Computed values

AlB₆Nb₂(112̄1) slab in P6/mmm; r²SCAN; vacuum work function 4.52 eV
AlIn₂Ti₅ in I4/mmm; r2SCAN+rVV10 (remark: the magnetic order is undecided); site magnetic moment (max.) 0.55 Bohr magnetons; Js 0.00 T; abs(P(EF)) 0.00 %
AgO₈V₃ in C2/m; r2SCAN+rVV10; theoretical density 4.00 g/cm^3; ΔE vs. competing phases 83 meV atom⁻¹; crystal binding energy relative to isolated atoms 5.56 eV/atom
AuPt₇ in Fm3̄m, Al in an interstitial position (Alᵢ); r²SCAN; relaxation volume Ω_rel of an interstitial aluminum atom 23.5 Å3; Al-induced change in net cell magnetic moment (one atom added) 2.97 Bohr magnetons
C₁₆CrTa₈Zr₇ in P1̄; PBEsol; magnetic moment per atom 0.00 μB/atom
La₂O₄Zn in Pnma, Fe in an interstitial position (Feᵢ); r²SCAN (remark: with one Zn atom pushed out of its site); relaxation volume Ω_rel of an interstitial iron atom 15.8 Å3
NZnZr₃(010) slab in Cmcm; r²SCAN; surface energy σ 1.76 J m-2
CaO₁₁Ta₄ in P6₃22, Cr atom occupying a Ta lattice site (Cr_Ta); the study of a defect (r2SCAN, against HSE06's band edges); energy of formation of the defect with the Fermi energy at the gap centre, in the growth limit that favours it 0.88 eV
Ba₇KO₁₆Sr₈ in C2/m; r2SCAN0; theoretical density 5.41 g/cm^3; ΔE vs. competing phases 70 meV atom⁻¹
K₂Se₃Sn(001) slab in P1̄; r2SCAN+rVV10; surface energy σ 0.27 J m-2
low clinoenstatite MgO₃Si, Al in an interstitial position (Alᵢ); the study of a defect (r2SCAN, against HSE06's band edges); energy of formation of the defect with the Fermi energy at the gap centre, in the growth limit that favours it 2.58 eV; interstitial formation energy at mid-gap (elemental reference) 1.15 eV
MgSe₄Zn₃ in I4̄2m; HSE06; computed E_gap 2.68 eV
B₂O₆SnZr in R3̄; HSE06; computed minimum direct energy gap 4.65 eV; computed band gap with SOC 4.54 eV
PrCu4Al in P-6m2; r²SCAN; volume per atom 16.0 Å3/atom
GeHfPt in Pnma; r²SCAN; volume per atom 16.8 Å3/atom
RhSc3O6 in R-3, no. 148, substitutional sodium on the scandium site; r2SCAN, against HSE06's band edges; energy separation between the deepest defect level and the nearest band edge 1.47 eV
AuInLa in P6̄2m; r2SCAN+rVV10; computed E_gap 0.00 eV
BaO₆Te₂ in Cmcm; r²SCAN; bulk modulus 87 GPa [observed: bulk modulus 88 GPa (synchrotron X-ray diffraction in a diamond-anvil cell)]
Pt₂Sr₃(101̄0) slab in R3̄; r2SCAN+rVV10; surface energy σ 0.78 J m-2
GePd₃(101) slab in I4/mcm; the study of adsorption in HSE06+D4 (starting from r2SCAN's structures); ΔE_H* (HSE06+D4) -0.69 eV; ΔE_S* (HSE06+D4) -1.02 eV; HSE06-D4 adsorption energy of H relative to that of S 0.33 eV
GaS₂Tb₃ in Immm; HSE06; volume per atom 22.8 Å3/atom
As₁₆In₈Mg₄NiSn₃ in I4̄m2; r2SCAN+rVV10; site magnetic moment (max.) 0.89 Bohr magnetons; Js 0.00 T; abs(P(EF)) 0.00 %; E(lowest non-FM order) − E(FM) -11 meV per magnetic atom
CeHf₃O₈ in P1̄; r2SCAN (on a learned potential's structures, which DFT didn't relax again where its forces were small, with any size correction from that potential's own relaxations); diffusion barrier of interstitial hydrogen along the most favourable path 0.555 eV
CaO₄Y₂ in Fd3̄m; r2SCAN+rVV10; bulk modulus 123 GPa
rhombohedral Bi in R3̄m, without spin polarization; r²SCAN; theoretical density 9.43 g/cm^3; crystal binding energy relative to isolated atoms 2.28 eV/atom; density of states at the Fermi level 0.088 per eV per atom [observed: Bi (A7, R-3m): density 9.8 g/cm³ (293 K); Bi (R-3m): cohesive energy 2.15 eV per atom (0 K)]
NaMgP in P4/nmm; r2SCAN+rVV10; bulk modulus 42 GPa
CaLaSn₂ in Pmmn; r²SCAN; magnetic moment per atom 0.00 μB/atom
beta-Br₃Sb; HSE06+D3; formation energy from the elements -0.62 eV/atom [observed: Br3Sb (P212121): formation enthalpy -260 kJ/mol (298 K)]
O₁₆PdZn₇ in R3̄; r²SCAN; theoretical density 5.76 g/cm^3; ΔE vs. competing phases 265 meV atom⁻¹; crystal binding energy relative to isolated atoms 3.26 eV/atom
AgAlTe₄Zn₂(110) slab in I4̄2m; band alignment in G0W0 (on r2SCAN's bands); G₀W₀ ionisation potential (IP) 6.20 eV; G0W0 electron affinity of the most stable surface 3.89 eV
SiTaTi in Fddd; revTPSS; magnetic moment per atom 0.00 μB/atom
TaRu6Ga5 in Cmmm; r²SCAN; magnetic moment per atom 0.00 μB/atom